Calculated properties

## double perovskite Sr2AlNbO6
DFT (LDA) results
unit-cell parameter a: 7.692 Å
experimental value: a = 7.779 Å (295 K, X-ray powder diffraction)

## LaPt intermetallic (Cmcm)
r²SCAN+D3 results
unit-cell parameter a: 3.960 Å
cell parameter along the b axis: 11.101 Å
length of lattice vector c: 4.520 Å
experimental value: a = 3.974, b = 11.037, c = 4.558 Å (on the paper's own axes)

## sodium indium telluride NaInTe2 (I4/mcm)
PBE0 results
unit-cell parameter a: 8.355 Å
length of lattice vector c: 7.235 Å
experimental value: a = 8.33 Å

## inverse Heusler Fe2CoGa
vdW-DF2 results
unit-cell parameter a: 5.869 Å

## orthorhombic CaH2
HSEsol results
unit-cell parameter a: 5.834 Å
cell parameter along the b axis: 3.534 Å
length of lattice vector c: 6.698 Å
experimental value: a = 5.925, b = 3.581, c = 6.776 Å (diffraction, on the paper's own axes)

## monoclinic ThC2
DFT-PBEsol results
unit-cell parameter a: 6.649 Å
cell parameter along the b axis: 4.220 Å
length of lattice vector c: 6.648 Å
β: 103.84 degrees
experimental value: a = 6.691, b = 4.231, c = 6.744 Å (monoclinic C2/c, powder, on the paper's own axes)

## B1 Bi3 O9 Te1 (P63)
optB88-vdW results
unit-cell parameter a: 8.879 Å
length of lattice vector c: 5.822 Å
experimental value: a = 8.751, c = 5.898 Å (293 K, diffraction)

## yttrium chloride YCl3 (C2/m)
rev-vdW-DF2 results
unit-cell parameter a: 6.876 Å
cell parameter along the b axis: 11.793 Å
length of lattice vector c: 6.367 Å
β: 111.03 degrees
experimental value: a = 6.92, b = 11.94, c = 6.44 Å (diffraction, on the paper's own axes)

## 211 MAX phase V2AlC
DFT-r2SCAN results
unit-cell parameter a: 2.885 Å
length of lattice vector c: 13.116 Å
experimental value: a = 2.913, c = 13.14 Å (H phase (Cr2AlC type))

## Cr3Ir intermetallic (Pm-3n)
SCAN results
unit-cell parameter a: 4.666 Å
experimental value: a = 4.681 Å (298 K, powder X-ray diffractometry)

## PtPb intermetallic (P63/mmc)
r²SCAN-L results
unit-cell parameter a: 4.378 Å
length of lattice vector c: 5.562 Å
experimental value: a = 4.25, c = 5.46 Å (NiAs type (B8))

## LaNi intermetallic (Cmcm)
r²SCANh results
unit-cell parameter a: 3.797 Å
cell parameter along the b axis: 11.077 Å
length of lattice vector c: 4.338 Å
experimental value: a = 3.907, b = 10.81, c = 4.396 Å (on the paper's own axes)

## niobium fluoride NbF5 (C2/m)
HSE06+D3 results
unit-cell parameter a: 9.595 Å
cell parameter along the b axis: 14.422 Å
length of lattice vector c: 5.076 Å
β: 96.48 degrees
experimental value: a = 9.627, b = 14.456, c = 5.128 Å (293 K, powder XRD, on the paper's own axes)

## LiInS2 (Pna21)
optB86b-vdW results
unit-cell parameter a: 6.924 Å
cell parameter along the b axis: 8.059 Å
length of lattice vector c: 6.527 Å
experimental value: a = 6.887, b = 8.05, c = 6.474 Å (diffraction, on the paper's own axes)

## Ge1 In2 Na2 S6 (Cc)
vdW-DF3-opt2 results
unit-cell parameter a: 12.196 Å
cell parameter along the b axis: 7.774 Å
length of lattice vector c: 12.335 Å
β: 109.17 degrees
experimental value: a = 12.165, b = 7.821, c = 12.236 Å (single crystal, 293 K, single-crystal X-ray diffraction, on the paper's own axes)

## fluorite-type LaH2 (Fm-3m)
DFT-r2SCAN results
unit-cell parameter a: 5.666 Å
experimental value: a = 5.67 Å (β (fluorite), 300 K)

## alpha-Co (P63/mmc)
vdW-DF3-opt2 results
unit-cell parameter a: 2.473 Å
length of lattice vector c: 3.995 Å
experimental value: a = 2.507, c = 4.069 Å (293 K)

## cubic NaClO3
DFT-PBEsol results
unit-cell parameter a: 6.577 Å
experimental value: a = 6.58 Å (G0_1 (NaClO3 type), diffraction)

## B1 K1 O2 (R-3c)
vdW-DF2 results
unit-cell parameter a: 12.926 Å
length of lattice vector c: 7.331 Å
experimental value: a = 12.77, c = 7.35 Å

## Th3Si2 (P4/mbm)
optB88-vdW results
unit-cell parameter a: 7.868 Å
length of lattice vector c: 4.171 Å
experimental value: a = 7.841, c = 4.166 Å (tetragonal)

## tetragonal U3Si
optB86b-vdW results
unit-cell parameter a: 5.978 Å
length of lattice vector c: 8.517 Å
experimental value: a = 6.017, c = 8.679 Å (body-centered tetragonal, X-ray diffraction)

## α-Ta2C
vdW-DF3-opt2 results
unit-cell parameter a: 3.107 Å
length of lattice vector c: 4.937 Å
experimental value: a = 3.103, c = 4.938 Å (experimental value quoted from Bowman)

## ZnTa2O6 (P42/mnm)
revPBE results
unit-cell parameter a: 4.829 Å
length of lattice vector c: 9.284 Å

## rhombohedral BiI3 (R-3)
DFT-PBEsol results
unit-cell parameter a: 7.573 Å
length of lattice vector c: 20.867 Å
experimental value: a = 7.5, c = 20.65 Å (DO5)

## fcc Cs
RPBE results
unit-cell parameter a: 8.086 Å

## alpha-SrSiO3
RPBE results
unit-cell parameter a: 12.660 Å
cell parameter along the b axis: 7.336 Å
length of lattice vector c: 11.096 Å
β: 111.75 degrees
experimental value: a = 12.305, b = 7.129, c = 10.861 Å (single crystal, single-crystal diffraction, on the paper's own axes)

## defect chalcopyrite HgIn2Te4
DFT-r2SCAN results
unit-cell parameter a: 6.354 Å
length of lattice vector c: 12.568 Å
experimental value: a = 6.186, c = 12.37 Å (defect chalcopyrite (uncertain), 298 K)

## beryllium aluminum oxide BeAl6O10 (P21/c)
RPBE results
unit-cell parameter a: 9.082 Å
cell parameter along the b axis: 14.074 Å
length of lattice vector c: 9.722 Å
β: 90.02 degrees

## L12 YPt3
DFT-PBE results
unit-cell parameter a: 4.123 Å
experimental value: a = 4.076 Å

## zircon-type ScPO4 (I41/amd)
RPBE results
unit-cell parameter a: 6.771 Å
length of lattice vector c: 5.845 Å
experimental value: a = 6.589, c = 5.806 Å (diffraction)

## CaB3O3(OH)5·4H2O (P21/c)
SCAN results
remark: it relaxed far from the starting structure
unit-cell parameter a: 8.307 Å
cell parameter along the b axis: 11.285 Å
length of lattice vector c: 10.883 Å
β: 112.91 degrees

## mercury indium sulfide HgIn2S4 (Fd-3m)
vdW-DF-cx results
unit-cell parameter a: 10.911 Å
experimental value: a = 10.83 Å (spinel)